r2SCAN meta-GGA gives Be2 Pd1 [P6_3/mmc, #194] a mean atomic volume of 10.0 Å3/atom.
r²SCAN+rVV10 predicts that O8 Sr11 [R-3m, #166] has a mean atomic volume of 21.4 Å3/atom.
r²SCAN+rVV10 gives CsKMg2H2F4 [Pmmm] a mean atomic volume of 13.6 Å3/atom.
r2SCAN meta-GGA gives Pt3 Rh1 W2 [Pmn2_1, #31] a mean atomic volume of 15.0 Å3/atom.
r2SCAN meta-GGA predicts that wurtzite beryllium telluride has a mean atomic volume of 22.7 Å3/atom.
r²SCAN+U predicts that double perovskite Lu2CoMnO6 has a mean atomic volume of 10.7 Å3/atom.
r2SCAN meta-GGA predicts that lithium superoxide (LiO2) [P-42_1m, #113] has a mean atomic volume of 8.2 Å3/atom. As measured, LiO2 (Fm-3m) has a volume of 8.59 Å³/atom (diffraction).
r2SCAN meta-GGA gives tricopper germanide (Cu3Ge) [P6_3/mmc, #194] a mean atomic volume of 12.4 Å3/atom.
r²SCAN+U predicts that Al1 Fe1 Mg1 O4 [Imma, #74] has a mean atomic volume of 9.9 Å3/atom.
r²SCAN+rVV10 gives Fe1 Ge1 Li1 Ta1 [F-43m, #216] a mean atomic volume of 12.4 Å3/atom.
r2SCAN meta-GGA predicts that sodium vanadium trioxide (NaVO3) [R3c, #161] has a mean atomic volume of 10.7 Å3/atom. As measured, NaVO3 (Cc) has a volume of 13.74 Å³/atom (diffraction).
r²SCAN+rVV10 predicts that ScAsTe3 [Pnma] has a mean atomic volume of 30.9 Å3/atom.
r²SCAN+rVV10 predicts that Ag1 P3 Si2 [Cc, #9] has a mean atomic volume of 19.2 Å3/atom.
r2SCAN meta-GGA predicts that La1 N1 O5 Ta2 [P2_1, #4] has a mean atomic volume of 13.1 Å3/atom.
r2SCAN meta-GGA gives lithium pentaferrite (LiFe5O8) [P4_332, #212] a mean atomic volume of 10.2 Å3/atom. In the lab, it shows a volume of 10.28 Å³/atom (diffraction).
DFT (PBEsol) gives BaSr2Nb4O8Te [P21/m] a mean atomic volume of 15.7 Å3/atom.